Calculated properties

Within HSE06@PBE, a GeSiO<sub>4</sub>(001) slab in P-42<sub>1</sub>m (11.1 Å thin film) is found to have a calculated direct gap E<sub>g</sub>,dir of 2.784 eV.

Within PBE, a Ga<sub>2</sub>AlP<sub>3</sub>(11-20) slab in P3m1 (5.8 Å thin film) is found to have a calculated direct gap E<sub>g</sub>,dir of 0.705 eV.

A sheet of GeBiSbTe4 in R3m (2 layers) was studied in LAK (remark: doubtful: the gap is so narrow that the bands may be crossed or inverted), where its calculated direct gap E<sub>g</sub>,dir equals 0.058 eV. Experimentally, bulk GeBiSbTe4 (trigonal, R-3m) has a band gap of 0.2 eV.

Within HSE06@PBE, an In<sub>3</sub>P<sub>2</sub>As(11-20) slab in P3m1 (4.2 Å thin film) is found to have a calculated direct gap E<sub>g</sub>,dir of 2.405 eV.

Within HSEsol, a MgHf<sub>2</sub>O<sub>5</sub>(001) slab in Cmcm (10.5 Å thin film) is found to have a calculated direct gap E<sub>g</sub>,dir of 5.224 eV.

an orthorhombic LaLuO<sub>3</sub>(100) slab (5.9 Å thin film) was studied in PBE, where its calculated direct gap E<sub>g</sub>,dir equals 2.999 eV. In experiments on bulk LaLuO3 (perovskite, Pnma), the optical gap is 5.6 eV.

a Zn<sub>4</sub>S<sub>3</sub>Se(11-20) slab in P3m1 (9.6 Å thin film) was studied in PBEsol, where its calculated direct gap E<sub>g</sub>,dir equals 2.325 eV.

Within HSEsol, a LiNbO<sub>3</sub>(001) slab in C2/c (14.7 Å thin film) is found to have a calculated direct gap E<sub>g</sub>,dir of 4.097 eV. In experiments on bulk LiNbO3 (R3c), the smallest direct gap is 4.12 eV (optical absorption).

a HfZr<sub>3</sub>O<sub>8</sub>(010) slab in Immm (10.4 Å thin film) was studied in B3LYP, where its calculated direct gap E<sub>g</sub>,dir equals 4.468 eV.

Within r2SCAN, the (001) surface of diamond cubic Si in Fd-3m (9.5 Å film, hydrogen-capped) is found to have a calculated direct gap E<sub>g</sub>,dir of 1.534 eV. When bulk Si (Fd-3m) is measured, the smallest direct gap is 3.48 eV.

Within PBE, a (100)-oriented slab of Sc<sub>3</sub>In<sub>2</sub>N<sub>5</sub> (≈9-Å-thick layer, film plane {211} in the underlying cubic frame) (remark: doubtful: the gap is so narrow that the bands may be crossed or inverted) is found to have a calculated direct gap E<sub>g</sub>,dir of 0.089 eV.

a Na<sub>2</sub>S(110) slab in Fm-3m (11.3 Å thin film) was studied in HSE06@PBE, where its calculated direct gap E<sub>g</sub>,dir equals 3.408 eV.

Within HSE06@PBE, the (010) surface of SrSO3 in P21/m (13.1 Å film) is found to have a calculated direct gap E<sub>g</sub>,dir of 5.427 eV.

Hf<sub>3</sub>S<sub>5</sub>Se in Cm was studied in PBE+D3(BJ), where its calculated direct gap E<sub>g</sub>,dir equals 0.845 eV. As measured, Hf3S5Se (alloy, P-3m1) has a band gap of 1.73 eV (300 K, optical absorption edge).

CsRbPtCl6 in F-43m was studied in HSE06@PBE, where its calculated direct gap E<sub>g</sub>,dir equals 3.383 eV.

Within HSE06@PBE, a Li<sub>2</sub>NbBiO<sub>6</sub>(11-20) slab in R-3 (10.4 Å thin film) is found to have a calculated direct gap E<sub>g</sub>,dir of 2.454 eV.

Within PBE, the (100) surface of ZrTiO4 in P21 (4.8 Å film) is found to have a calculated direct gap E<sub>g</sub>,dir of 2.938 eV. When bulk ZrTiO4 (alloy, Pbcn) is measured, the band gap is 3.65 eV (diffuse reflectance at room temperature).

Ba2YNbO6 in Fm-3m was studied in HSE06@PBE, where its calculated direct gap E<sub>g</sub>,dir equals 4.818 eV. Measurements on it find a band gap of 3.8 eV (powder, diffuse reflectance).

The (110) surface of chalcopyrite AgInS2 in I-42d (4.1 Å film) was studied in HSE06@PBE, where its calculated direct gap E<sub>g</sub>,dir equals 3.031 eV. As measured, bulk AgInS2 (chalcopyrite, I-42d) has a band gap of 1.9 eV (direct, at unspecified low temperature, electroreflectance).

Within HSE06@PBE, an α-quartz SiO<sub>2</sub>(0001) slab in P3<sub>2</sub>21 (5.4 Å thin film) is found to have a calculated direct gap E<sub>g</sub>,dir of 5.442 eV. In the lab, bulk SiO2 (P42/mnm) shows an optical gap of 8.75 eV (single crystal, 290 K, optical absorption threshold).

Within HSE06@PBE, a nanosheet of 2H ε-GaSe (3-layer slab) is found to have a calculated direct gap E<sub>g</sub>,dir of 1.946 eV. In experiments on bulk GaSe (ε, P-6m2), the smallest direct gap is 2.03 eV (single crystal, optical absorption).

Within PBE0@PBE, a SnGe<sub>2</sub>N<sub>4</sub>(010) slab in P2<sub>1</sub>/m (8.1 Å thin film) is found to have a calculated direct gap E<sub>g</sub>,dir of 1.823 eV.

Within HSE06@PBE, the (11-20) surface of Al2O3 in R3m (6.0 Å film) is found to have a calculated direct gap E<sub>g</sub>,dir of 5.841 eV. Measurements on bulk Al2O3 (R-3c) find a band gap of 8.8 eV.

Within revTPSS, Sc<sub>3</sub>InAlN<sub>5</sub> in Imm2 is found to have a calculated direct gap E<sub>g</sub>,dir of 1.071 eV.